{"compound": "AlSH", "space_group": "No. 187", "method": "RPA@r2SCAN", "remark": "doubtful: it includes the strain energy of another functional's geometry", "formation energy [eV atom⁻¹]": -0.26}
{"compound": "Ba3ScFe2O9", "space_group": "P-3m1", "method": "BEEF-vdW", "density of states within about 0.4 eV of the Fermi energy [states/eV per atom]": 0.279, "spin polarization near the Fermi level [%]": 3.46, "largest single-site spin moment (m_max) [μ_B]": 2.719}
{"compound": "ordered Sn0.3Ge0.7", "space_group": "No. 119", "method": "GFN1-xTB (tight binding)", "average volume per atom [A^3/atom]": 26.8}
{"compound": "CaCu2SiSe3Te", "space_group": "No. 38", "system": "Cm order with 41% unlike pairs", "method": "PET-MAD-S 1.6 (machine-learned potential)", "GH [GPa]": 17.83, "isotropic Young's modulus in the Voigt–Reuss–Hill (VRH) scheme [GPa]": 48.19, "ω_max(Γ) of the simulation cell [cm⁻¹]": 424.5, "total energy minus that of the Cm configuration in which 54% of pairs are unlike [meV atom⁻¹]": 7.881, "Poisson's ratio (Voigt–Reuss–Hill average)": 0.351, "longitudinal sound speed in the polycrystalline material [km s⁻¹]": 4.030}
{"compound": "CsRbZn2Bi2", "space_group": "No. 99", "method": "DFT (PBEsol)", "minimum optical phonon frequency ω_min at the Γ point (imaginary modes negative) [cm⁻¹]": 31.01}
{"compound": "CaGa2AsPO7", "space_group": "No. 146", "method": "sX-LDA", "computed minimum vertical band gap [eV]": 4.479}
{"compound": "Sc2CuAlO5", "space_group": "No. 156", "method": "evGW0@r2SCAN", "computed bandgap energy [eV]": 1.45}
{"compound": "Ca2HgO2I2", "space_group": "No. 12", "method": "r2SCAN meta-GGA", "strong optical absorption onset E_onset at 10 μm⁻¹ [eV]": 3.795, "optical reflectivity at a wavelength of 589 nm [%]": 15.10, "real part of the complex refractive index at 589 nm": 2.271, "Im(ñ) at 589 nm": 0.000, "real part of the complex refractive index at 193 nm": 2.511, "Im(ñ) at 193 nm": 2.007}
{"compound": "Ti5Ta4Pt", "space_group": "No. 123", "method": "EAM (force field)", "minimum optical phonon frequency ω_min at the Γ point (imaginary modes negative) [cm⁻¹]": 54.90}
{"compound": "NaAlSi", "space_group": "No. 129", "system": "-1% biaxial strain in the (001) plane", "method": "PBEsol+D3(BJ)", "average volume per atom [A^3/atom]": 19.3, "lab value": "unstrained NaAlSi (P4/nmm): volume = 21.03 Å³/atom (diffraction)"}
{"compound": "HfCrRuAl", "space_group": "No. 216", "system": "+2.4% biaxial strain in the (111) plane", "method": "WC", "remark": "doubtful: the k-mesh, or the interpolation on it, may be too coarse", "magnetic moment per atom [Bohr magnetons per atom]": 0.75}
{"compound": "Ti6RhPd", "space_group": "Pm-3", "method": "MACE-MPA-0 (machine-learned potential)", "formation energy [eV atom⁻¹]": -0.39}
{"compound": "Ca4FeNi2C5", "space_group": "No. 12", "system": "-1.5% biaxial strain in the (001) plane", "method": "DFT (PBEsol)", "remark": "not the ground state", "d_max from Ca to its first coordination shell [Å]": 3.162, "out-of-plane strain ε⊥ for the (001) orientation [%]": 1.806}
{"compound": "CuS2O7", "space_group": "No. 2", "system": "at 3 GPa", "method": "r2SCAN meta-GGA", "d_max from O to its first coordination shell [Å]": 1.639, "(V − V0)/V0 [%]": -6.787}
{"compound": "La2Co2Si", "space_group": "No. 166", "method": "MACE-MPA-0 (machine-learned potential)", "remark": "doubtful: the cell is unstable against strain in DFT", "bulk elastic modulus [GPa]": 54}
{"compound": "UFeGa5", "space_group": "P4/mmm", "method": "r2SCAN meta-GGA", "density of states within about 0.4 eV of the Fermi energy [states/eV per atom]": 0.565, "spin polarization near the Fermi level [%]": -26.56, "largest single-site spin moment (m_max) [μ_B]": 2.300}
{"compound": "C10HgMn2O10", "space_group": "P-1", "method": "HSE06 hybrid DFT", "computed minimum vertical band gap [eV]": 3.781}
{"compound": "W3ReS8", "space_group": "No. 187", "system": "+1.5% biaxial strain in the (0001) plane", "method": "GFN1-xTB (tight binding)", "remark": "doubtful: it relaxed to a cell whose proportions differ from the given one's by over 8%", "average volume per atom [A^3/atom]": 17.6}
{"compound": "CdAl4Se7", "space_group": "No. 15", "method": "SevenNet-0+D3(BJ) (machine-learned potential)", "GH [GPa]": 15.83, "isotropic Young's modulus in the Voigt–Reuss–Hill (VRH) scheme [GPa]": 41.91, "Poisson's ratio (Voigt–Reuss–Hill average)": 0.324, "longitudinal sound speed in the polycrystalline material [km s⁻¹]": 3.803, "polycrystalline shear wave velocity [km s⁻¹]": 1.942, "Debye temperature (elastic) [K]": 220.1}
{"compound": "ordered AlP0.2Sb0.8", "space_group": "No. 82", "system": "at 3 GPa", "method": "PET-MAD-S 1.6 (machine-learned potential)", "average volume per atom [A^3/atom]": 26.1}
{"compound": "Ti3Fe2Co", "space_group": "No. 8", "method": "MACE-MPA-0 (machine-learned potential)", "formation energy [eV atom⁻¹]": -0.21}
{"compound": "Sr2PdCd", "space_group": "No. 123", "method": "vdW-DF2", "stiffness matrix element C33 [GPa]": 44.16, "stiffness matrix element C44 [GPa]": 13.30, "Poisson's ratio (Voigt–Reuss–Hill average)": 0.293, "longitudinal sound speed in the polycrystalline material [km s⁻¹]": 3.073, "polycrystalline shear wave velocity [km s⁻¹]": 1.663, "Debye temperature (elastic) [K]": 175.2}
{"compound": "Ba2SiO4", "space_group": "P21/m", "system": "-3.6% biaxial strain in the (100) plane, other dimensions held", "method": "HSE06 hybrid DFT", "remark": "doubtful", "harmonic mean of the directional hole effective masses [m₀]": 4.456}
{"compound": "Mn2IrRu2PtAl2", "space_group": "P-4m2", "method": "DFT (PBEsol)", "density of states within about 0.2 eV of the Fermi energy [states/eV per atom]": 0.646, "spin polarization near the Fermi level [%]": 95.46, "GH [GPa]": 111.8, "isotropic Young's modulus in the Voigt–Reuss–Hill (VRH) scheme [GPa]": 289.6, "stiffness matrix element C11 [GPa]": 414.4, "stiffness matrix element C12 [GPa]": 104.4}